* C8Pt2Ti9 [R-3m, #166]: DFT (r2SCAN) bulk modulus B 242 GPa
* B2C2Pr [P4/mbm, #127]: DFT (r2SCAN) bulk modulus B 175 GPa
* Au3Mg [I4/mmm, #139]: DFT (r2SCAN) bulk modulus B 126 GPa
* La2Lu3Na [P-3m1, #164]: DFT (r2SCAN) bulk modulus B 26 GPa
* BeCNRe [P6_3mc, #186]: DFT (r2SCAN) bulk modulus B 299 GPa
* Ba3Ge2Si2Te [I-42m]: r²SCAN+rVV10 bulk modulus B 33 GPa
* LiFeO2 [Fd-3m]: r²SCAN+U bulk modulus B 137 GPa; vs measured: LiFeO2 (disordered rock salt, Fm-3m): bulk modulus 152.8 GPa (300 K, synchrotron powder XRD)
* Rb2NaRuBr6 [C2/m]: r²SCAN+rVV10 bulk modulus B 15 GPa
* HgBeF4 [Pmn21]: DFT (r2SCAN) bulk modulus B 64 GPa
* B12C2Zn [Imma, #74]: DFT (r2SCAN) bulk modulus B 240 GPa
* Ni6SiSn2 [P-62m, #189]: DFT (r2SCAN) bulk modulus B 156 GPa
* Pt3Sc2Te3 [Imm2, #44]: DFT (r2SCAN) bulk modulus B 90 GPa
* alpha-Bi2O3 [P21/c]: r²SCAN+U bulk modulus B 55 GPa; vs measured: bulk modulus 85.4 GPa (alpha, monoclinic, powder, 300 K, high-pressure synchrotron XRD)
* F5H6MgN3SrZn2 [P1, #1]: DFT (r2SCAN) bulk modulus B 21 GPa
* N3Nb2Zr [P6_3/mmc, #194]: DFT (r2SCAN) bulk modulus B 303 GPa
* Ba7C36Ga6 [P-62m, #189]: r²SCAN+rVV10 bulk modulus B 102 GPa